Within r2SCAN+U, monoclinic LiYVWO$_6$ [P2$_1$] is found to have a volume of 11.3 Å³/atom.
trigonal LiCo$_2$Ga$_3$ [P-3m1] was studied in r2SCAN, where its volume equals 12.0 Å³/atom.
Within r2SCAN, hexagonal Ba$_2$Sr$_3$P$_3$H [P6$_3$cm] is found to have a volume of 28.6 Å³/atom.
tetragonal CuZn$_2$AlTe$_4$ [I-42m] was studied in r2SCAN+rVV10, where its volume equals 27.6 Å³/atom.
Within r2SCAN, orthorhombic Rb$_3$Zn$_4$As$_4$Br [Amm2] is found to have a volume of 28.8 Å³/atom.
AcMg2Ag4 [I4/mmm] was studied in r2SCAN, where its volume equals 21.7 Å³/atom.
BiVO4 [P21/c] was studied in r2SCAN, where its volume equals 12.4 Å³/atom. As measured, BiVO4 (Pbcn) has a volume of 13.51 Å³/atom (diffraction).
Within r2SCAN+rVV10, tetragonal GdOBr [P4/nmm] is found to have a volume of 20.3 Å³/atom.
Within r2SCAN+rVV10, cubic Ac$_4$InTe$_3$ [Pm-3m] is found to have a volume of 38.0 Å³/atom.
hexagonal Cs$_3$K$_3$GaSb$_3$ [P6$_3$/mmc] was studied in HSE06+D3, where its volume equals 37.8 Å³/atom.
monoclinic Sr$_2$Hf$_3$O$_8$ [C2/m] was studied in r2SCAN, where its volume equals 15.2 Å³/atom.
Within r2SCAN, Sc3B4O [P63/mmc] is found to have a volume of 10.3 Å³/atom.
Within revTPSS, Ag2BeSiSe4 [I-42m] is found to have a volume of 22.3 Å³/atom.
rhombohedral CaZrN$_2$ [R-3m] was studied in r2SCAN, where its volume equals 13.3 Å³/atom.
hexagonal V$_2$CTe [P6$_3$/mmc] was studied in PBEsol, where its volume equals 13.4 Å³/atom.
Within r2SCAN, Ca2La3GeAs2N [Cmcm] is found to have a volume of 24.7 Å³/atom.
monoclinic ZrTi$_4$Sn$_3$O$_{16}$ [Pc] was studied in r2SCAN, where its volume equals 11.4 Å³/atom.
orthorhombic GaSeCl [Pnnm] was studied in r2SCAN, where its volume equals 26.6 Å³/atom.
Within r2SCAN, AgTlSiP2 [C2/m] is found to have a volume of 24.6 Å³/atom.
orthorhombic InGaP$_2$ [Pmn2$_1$] was studied in HSE06, where its volume equals 22.9 Å³/atom.
Within r2SCAN+U, orthorhombic Mg$_3$MnO$_4$ [Cmmm] is found to have a volume of 9.8 Å³/atom.
Within r2SCAN+rVV10, monoclinic Tl$_2$Sn$_2$S$_3$ [C2/c] is found to have a volume of 27.3 Å³/atom.
cubic Bi$_3$Rh$_3$O$_{11}$ [Pn-3] was studied in r2SCAN, where its volume equals 11.9 Å³/atom.
Cu3HfO4 [C2/m] was studied in r2SCAN+U, where its volume equals 13.0 Å³/atom.